| Crystal | Symmetry | System | expt. | Functional | Remark | Result |
|---|---|---|---|---|---|---|
| CsVN2 | Fd-3m | - | - | PBEsol | - | highest zone-centre vibration of the computed cell 1036 cm⁻¹ |
| YZrC$_2$ | #123 | - | - | r2SCAN+D3(BJ) | - | volume 14 Å³/atom |
| NaGaO$_2$ | #166 | under biaxial strain of +1% in the (0001) plane | - | HSE06 | - | theoretical band gap 4.9 eV |
| HgGa2S2Se2 | C2 | - | - | PET-OMat-S (machine-learned potential) | without LO-TO splitting | highest zone-center phonon frequency 321 cm-1 |
| YAgNiGe$_2$ | #119 | - | - | HSE06 | - | theoretical band gap 0.0 eV |
| Ru4Zn2AlGe | P4/mmm | - | - | SevenNet-l3i5 (machine-learned potential) | - | elastic constant C44 59.85 GPa; Poisson's ratio (Hill average) 0.372; longitudinal speed of sound in a polycrystal 5.158 km/s; transverse speed of sound in a polycrystal 2.330 km/s; elastic Debye temperature 325.8 K |
| Cu$_2$SnSiS$_4$ | #121 | - | - | PBEsol | without LO-TO splitting | highest zone-center phonon frequency 494 cm-1 |
| PdCu$_6$Ge | #187 | - | - | PBEsol | - | density of states within about 0.2 eV of the Fermi level 0.279 states/eV per atom; shear modulus (Hill average) 50.57 GPa; Young's modulus (Hill average) 137.6 GPa; elastic constant C11 234.0 GPa; elastic constant C12 139.6 GPa; elastic constant C13 115.0 GPa |
| face-centered cubic Zn | - | - | Zn (P63/mmc): volume 15.21 Å³/atom (diffraction) | HSE06 | - | volume 15 Å³/atom |
| delta′-Ti2N | I41/amd | -3% biaxial strain in the (100) plane, other dimensions held | - | PET-OMAD-S (machine-learned potential) | without LO-TO splitting | highest zone-center phonon frequency 744 cm-1 |
| Ga4Te3Se | P3m1 | +2.25% shear strain between [0001] and [11-20] | - | HSE06+D3 | - | theoretical band gap 1.1 eV |
| Pd$_2$In$_3$ | #164 | - | - | r2SCAN | - | density 9.268 g/cm³; mean distance to the nearest neighbour 2.756 Å; shortest distance from In to its first shell of neighbours 2.755 Å; longest distance from In to its first shell of neighbours 3.289 Å |
| Mg$_3$Zn$_2$Se$_5$ | #119 | +3% strain along the [110] axis, no transverse cell relaxation | - | HSE06 | - | theoretical smallest direct gap 2.829 eV |
| LiNi$_2$AsP | #63 | - | - | PET-OMat-S (machine-learned potential) | - | bulk modulus 98 GPa |
| SnGe2Si5 | P-42m | - | - | r2SCAN | - | volume 22 Å³/atom |
| Ta$_2$NiAl$_3$ | #166 | - | - | EAM (force field) | doubtful: it relaxed to a cell whose proportions differ from the given one's by over 8% | elastic constant C44 33.62 GPa; Poisson's ratio (Hill average) 0.366; longitudinal speed of sound in a polycrystal 4.444 km/s; transverse speed of sound in a polycrystal 2.041 km/s; elastic Debye temperature 272.0 K |
| RbAsF$_4$ | #5 | - | - | PBEsol | - | static dielectric constant 7 |
| InSnSb | #156 | - | - | HSEsol+SOC | - | theoretical band gap 0.0 eV |
| Ni$_8$AgAu | #10 | - | - | r2SCAN+rVV10 | - | theoretical band gap 0.0 eV |
| MgCdHg2S4 | Cm | - | - | optB88-vdW | doubtful: it includes the strain energy of another functional's geometry | formation energy -0.7 eV/atom |
| MgTiRuIr | #216 | under biaxial strain of +2% in the (111) plane | - | r2SCAN | without LO-TO splitting | highest zone-center phonon frequency 354 cm-1 |
| Be$_3$Hg$_2$ZnS$_6$ | #156 | - | - | r2SCAN | - | volume 19 Å³/atom |
| InB$_3$N$_3$As | #156 | - | - | r2SCAN | - | volume 12 Å³/atom |
| NbCu$_3$ | #129 | - | - | HSE06 | - | lowest optical phonon at the zone centre (negative if imaginary) 58.66 cm⁻¹ |